Al3CuGe2La3 (P-62m, #189); r²SCAN; resistivity from phonons at 300 K (in the basal plane): 111.9 μΩ cm; resistivity from phonons at 300 K (along c): 135.3 μΩ cm; electron-phonon coupling constant λ: 0.828; electrons' mean free path at 300 K: 2.495 nm
Ir5V (P4/mmm, #123), keeping the VPt5 lattice; WC; density of states within about 0.2 eV of the Fermi level: 0.982 states/eV per atom
S2Se6Te2Ti5 (P3m1, #156), ε_biax = +1% in the (0001) plane; rVV10 (remark: without LO-TO splitting); highest zone-center phonon: 331 cm-1
F2LaTe2Y (P2/m, #10); HSE06; highest zone-centre vibration of the computed cell: 414.7 cm⁻¹
AlCoNbNi (F-43m, #216), +2% uniaxial strain parallel to [111]; r²SCAN; density of states within about 0.2 eV of the Fermi level: 0.684 states/eV per atom; mean Fermi velocity: 2.924 10⁵ m/s; spin polarisation near the Fermi level: -51.02 %; largest spin moment on one atom: 1.465 μB; energy relative to the unstrained cell: 4.583 meV/atom; uniaxial stress, positive in tension: 5.397 GPa
Mo2Si4TaTi (Pmm2, #25), +1.5% uniaxial strain parallel to [010]; r²SCAN; volume: 14.9 Å³/atom
Ge3SiO8 (Immm); r²SCAN; lowest optical phonon at the zone centre (negative if imaginary): 181.8 cm⁻¹; mean lattice thermal conductivity at 300 K: 36.19 W/(m K); mean lattice thermal conductivity at 300 K with a single isotope of each element: 37.78 W/(m K)
GdNi4Sn (Cmmm, #65); GGA-PBEsol; volume: 14.9 Å³/atom
tellurium trioxide (P6322, #182); HSE06; calculated band gap: 1.84 eV [experimental value: TeO3 (VF3-type rhombohedral (phase I, beta-TeO3), R-3c): band gap 3.25 eV (powder)]
cubic antiperovskite Mg3NSb; GGA-PBEsol; shear modulus (Hill average): 64.50 GPa; Young's modulus (Hill average): 154.0 GPa; elastic constant C11: 152.7 GPa; elastic constant C12: 49.48 GPa; elastic constant C44: 74.88 GPa; highest zone-centre vibration of the computed cell: 454.6 cm⁻¹
F6He2SrTi (Fm-3m, #225); r²SCAN+D3(BJ); volume: 15.7 Å³/atom
BaGaInMg2 (I4mm, #107); GGA-PBEsol; lowest optical phonon at the zone centre (negative if imaginary): 78.53 cm⁻¹; resistivity from phonons at 300 K (in the basal plane): 22.72 μΩ cm; resistivity from phonons at 300 K (along c): 14.19 μΩ cm; electron-phonon coupling constant λ: 0.331; electrons' mean free path at 300 K: 9.613 nm
KO2Tl (P63/mmc, #194); LDA; volume: 15.1 Å³/atom
chalcopyrite BeGeN2; PET-OMat-S (machine-learned potential) (remark: without LO-TO splitting); highest zone-center phonon: 741 cm-1
TiTa3Nb2N6 (R32); GGA-PBEsol; formation energy: -1.39 eV/atom
Li2TiF6 (P-31m); r²SCAN+D3(BJ); hole mass (harmonic mean over directions): 2.148 m_e